Computed values

In₃Ag (No. 65) | GGA-PBEsol | density of states N(E) averaged over approximately EF ± 0.2 eV 0.388 states/eV per atom | mean Fermi speed 11.51 10⁵ m/s
ordered Sb₂S₁.₅Te₁.₅ (No. 71) | DFT-LDA | a 3.802 Å | lattice constant b 5.928 Å | length of lattice vector c 22.73 Å | crystallographic density Dx 6.263 g/cc | average distance from each atom to its closest neighbor 2.820 Å | minimum first-shell coordination distance d_min of Sb 2.690 Å
rock-salt magnesium sulfide (No. 225), under biaxial strain of +3% in the (001) plane | PBE+D3 | lowest q = 0 optical phonon frequency ν_opt (minus sign if imaginary) 166.4 cm^-1 | ε∞ (isotropic average) 5.421 | mean long-wavelength refractive index 2.328 | double refraction (ne − no) -0.024; vs experiment: unstrained MgS (B1, Fm-3m): refractive index 2.271 (at 589 nm); unstrained MgS (rock-salt, Fm-3m): electronic permittivity 5.11
NiCoCaAs₂ (No. 119), +2% biaxial strain parallel to (110), zero out-of-plane strain | DFT-LDA | density of states N(E) averaged over approximately EF ± 0.2 eV 0.893 states/eV per atom | spin polarization around the Fermi energy -20.01 % | maximum local spin moment 0.369 μB
NiBa₂O₃F (No. 129) | PBE+U | net magnetic moment μ 0.1 μB per atom
FeCo (No. 25), under biaxial strain of -2% in the (001) plane | GGA-PBEsol | longest Co–X distance (X = first-shell neighbor) 2.445 Å | lattice strain perpendicular to the (001) planes 1.435 %
tetragonal BTO, under biaxial strain of +0.75% in the (100) plane | GGA-PBE | atomic volume 13 Å³/atom; vs experiment: unstrained BaTiO3 (P4mm): volume 12.81 Å³/atom (298 K, diffraction)
titanium dioxide (TiO₂) (No. 29), lattice fixed to that of HfO₂ | HSE | theoretical lowest direct band-gap energy E_dir 3.422 eV; vs experiment: unstrained TiO2 (anatase, I41/amd): smallest direct gap 3.5 eV
NiAs-type molybdenum mononitride (No. 194) | GGA-PBEsol | density of states N(E) averaged over approximately EF ± 0.2 eV 0.467 states/eV per atom
ScGe2NbO8 (I-4), +1% uniaxial strain along [001] | GGA-PBEsol (remark: doubtful) | me* 2.00 m_0
cadmium oxide (CdO) (No. 225), uniaxially strained by +1.6% along [110] | GGA-PBE | lowest q = 0 optical phonon frequency ν_opt (minus sign if imaginary) 215.2 cm^-1
MgNi₄Ge (No. 187), 10 GPa | GGA-PBEsol | a 3.977 Å | length of lattice vector c 4.871 Å | crystallographic density Dx 8.254 g/cc | average distance from each atom to its closest neighbor 2.334 Å | minimum first-shell coordination distance d_min of Mg 2.296 Å | longest Mg–X distance (X = first-shell neighbor) 2.605 Å
octalithium plumbate (Li₈PbO₆) (No. 148), strained +4.5% in shear between [1-100] and [0001] | GGA-PBEsol (remark: doubtful) | hole effective mass mh* harmonically averaged over directions 1.607 m_0
InCuAsCl, 2D sheet | GGA-PBE (remark: doubtful) | density of states N(E) averaged over approximately EF ± 0.2 eV 0.503 states/eV per atom
B2 RuZr (Pm-3m) | GGA-PBE | E_f -0.7 eV atom⁻¹; vs experiment: formation enthalpy -150 kJ/mol (calorimetry)
AuIn₂Sb (No. 216) | SCAN | theoretical electronic band gap 0.0 eV
WSSe (No. 8), under biaxial strain of -1.6% in the (100) plane | GFN1-xTB (tight binding) (remark: doubtful) | me* 0.56 m_0
Ba2PbTiO6 (Fm-3m) | r²SCAN (remark: without LO-TO splitting) | maximum zone-center phonon frequency (no LO-TO splitting) 735 cm^-1
ordered Ga₀.₇₅Al₀.₂₅P₀.₈₇₅As₀.₁₂₅ (No. 156), +2.25% biaxial strain parallel to (0001), zero out-of-plane strain | GGA-PBEsol | theoretical electronic band gap 1.0 eV
cubic CaTiO3 (Pm-3m) | HSEsol | theoretical lowest direct band-gap energy E_dir 3.806 eV; vs experiment: CaTiO3 (orthorhombic perovskite, Pnma): smallest direct gap 3.5 eV (Gamma-Gamma, approximate)
hexagonal GST (No. 164) | rev-vdW-DF2 | atomic volume 30 Å³/atom
HfF2I2 (P2/m), on the lattice of HfF2Br2 | optB88-vdW | theoretical lowest direct band-gap energy E_dir 1.580 eV
Sb (Pm-3m), at 4.5 GPa | DFT-LDA | atomic volume 27 Å³/atom; vs experiment: Sb (Pm-3m) at ambient pressure: volume 31.55 Å³/atom (diffraction)
BaTeSe (No. 69), under biaxial strain of -0.5% in the (010) plane | GGA-PBEsol | strain energy 0.655 meV atom⁻¹ | direction-averaged in-plane stress σip (positive for tension) -0.466 GPa
cubic spinel Rh₂CuO₄, under biaxial strain of -0.5% in the (001) plane | MACE-MPA-0 (machine-learned potential) | atomic volume 11 Å³/atom; vs experiment: unstrained Rh2CuO4 (I41/amd): volume 10.76 Å³/atom (295 K, diffraction)
Ni₆PdCo (No. 123) | PET-OMat-S (machine-learned potential) | E_f 0.0 eV atom⁻¹
CoFe₂Ru (No. 123) | GGA-PBE | density of states N(E) averaged over approximately EF ± 0.2 eV 1.202 states/eV per atom | mean Fermi speed 2.395 10⁵ m/s | spin polarization around the Fermi energy -2.40 % | maximum local spin moment 2.802 μB
Ga3AlO6 (Cm), +2% uniaxial strain along [010], other dimensions held | GGA-PBEsol | theoretical electronic band gap 2.5 eV; vs experiment: Al0.5Ga1.5O3 (alloy, monoclinic beta, C2/m): band gap 5.15 eV (film, XPS energy loss onset)
BiTiScLaO₆ (No. 6), 6 GPa | r²SCAN (remark: doubtful) | density of states N(E) averaged over approximately EF ± 0.2 eV 0.038 states/eV per atom
ordered W₀.₅Mo₀.₅STe (No. 187) | r2SCAN+rVV10 | atomic volume 22 Å³/atom
rock-salt ScN (Fm-3m), +2.25% shear strain between [110] and [001] | PET-OMat-S (machine-learned potential) (remark: without LO-TO splitting) | maximum zone-center phonon frequency (no LO-TO splitting) 280 cm^-1; vs experiment: ScN (Fm-3m): highest zone-centre phonon 340.7 cm⁻¹ (film, spectroscopic ellipsometry)
Ge3SnS2Te2 (P4/mmm), at 1.5 GPa | r²SCAN | volume change -2.428 %